DFT results

HSE12s run on Mn3HgS4 (Pmm2, no. 25) (remark: not the ground state) finished: maximum atom-resolved spin moment = 4.594 μB
r²SCAN+rVV10 run on V2MoSe6 (P-6m2, no. 187) finished: maximum atom-resolved spin moment = 1.120 μB
DFT-HSE06 run on PbSb2O6-type manganese(II) antimonate finished: maximum atom-resolved spin moment = 4.632 μB [experiment: MnSb2O6 (P321): ordered moment 4.12 μB (for Mn, 6 K, neutron powder diffraction)]
N12 run on CrHfF6 (I4/mmm, no. 139) finished: maximum atom-resolved spin moment = 3.679 μB, MCA energy (positive for easy-axis anisotropy) = 0.141 meV per atom, volumetric magnetocrystalline anisotropy K_mc (positive for easy axis, negative for easy plane) = 1.329 MJ/m³, μ_orb of the most magnetic element = -0.061 μB
DFT (LDA) run on Cs3RbRhO4 (Cm, no. 8) finished: maximum atom-resolved spin moment = 1.480 μB
DFT-HSE06 run on BaSrCaFeO6 (P4_2/mmc, no. 131) finished: maximum atom-resolved spin moment = 2.630 μB
DFT-PBEsol run on CrNi3Al2 (Cmmm, no. 65), spins up-up-down finished: maximum atom-resolved spin moment = 2.496 μB, N(E) within ~0.4 eV of E_F = 0.787 states/eV per atom, spin polarisation of the electronic states near the Fermi level = 2.80 %
DFT-HSE06 run on MnHfF6 (Fm-3m, no. 225), spins tetrahedral finished: maximum atom-resolved spin moment = 4.667 μB, energy relative to the ferromagnetically initialized state = -1.292 meV per Mn atom
DFT-HSE06 run on Pb3NiO4 (R-3c, no. 167) finished: maximum atom-resolved spin moment = 1.506 μB
TASK run on ZnCdMnNbO6 (P1, no. 1), spins ferromagnetic finished: maximum atom-resolved spin moment = 3.843 μB
DFT-HSE06 run on KCrF2Cl2 (P4/mmm), on the lattice of KTiF2Cl2 finished: maximum atom-resolved spin moment = 2.887 μB
rSCAN run on Mn3WO6 (R-3, no. 148), -1% uniaxial strain along [11-20] (remark: not the ground state) finished: maximum atom-resolved spin moment = 4.482 μB [experiment: unstrained Mn3WO6 (Ni3TeO6-type, R3): ordered moment 4.2 μB (for Mn, 5 K, neutron powder diffraction)]